Rb2CdSbH (space group P21/m)
functional: HSE06
calculated bandgap: 2.04 eV

Mn3Fe (space group P63/mmc)
functional: HSE06
calculated bandgap: 0.00 eV

hafnia(100) surface (space group Pbcn), thickness t = 9.8 Å
functional: HSEsol+SOC
calculated bandgap: 5.55 eV
observed: HfO2 (phase not stated): band gap 6.0 eV (gate dielectric)

Cd3Hg2S2Te3(010) surface (space group Cm), thickness t = 4.4 Å
functional: HSE06
calculated bandgap: 2.50 eV

Pt8Sn(001) surface (space group I4/mmm), thickness t = 5.9 Å
functional: HSE06
calculated bandgap: 0.00 eV

Sc5Co (space group C2/m)
functional: vdW-DF2
calculated bandgap: 0.00 eV

MgHg2Se3(010) surface (space group Imm2), thickness t = 12.9 Å
functional: LDA
calculated bandgap: 0.74 eV

indium dibromide(001) surface (space group Pnna), thickness t = 10.3 Å
functional: HISS
calculated bandgap: 4.08 eV

Mn3Au4 (space group I4/mmm), (110) surface, 11.7 Å film
functional: AM05
remark: not the ground state
calculated bandgap: 0.00 eV

GdNbO4 (space group C2/c), (110) surface, 9.6 Å film
functional: HSEsol
calculated bandgap: 4.89 eV
observed: bulk GdNbO4 (monoclinic fergusonite, C2/c): band gap 4.93 eV (powder, UV-vis diffuse reflectance)

B2 uranium arsenide
functional: HSEsol
calculated bandgap: 0.00 eV
observed: UAs (Fm-3m): band gap 0 eV (a metal, no gap)

InAl3As2Sb2(11-20) surface (space group R3m), thickness t = 4.3 Å
functional: HSE06
calculated bandgap: 2.20 eV

YIr2B2(010) surface (space group Fddd), thickness t = 6.9 Å
functional: HSE12
calculated bandgap: 0.00 eV

MgHfBi (space group P4/nmm), (100) surface, 6.5 Å film
functional: HSE06
calculated bandgap: 0.00 eV

Hf2Ga2Al(100) surface (space group Fdd2), thickness t = 4.7 Å
functional: BLYP
calculated bandgap: 0.00 eV

Zn2In2S5 (space group R3m)
functional: r2SCAN+D3(BJ)
calculated bandgap: 0.41 eV
observed: band gap 2.65 eV (IIIa, 77 K, direct, E perpendicular to c, reflection)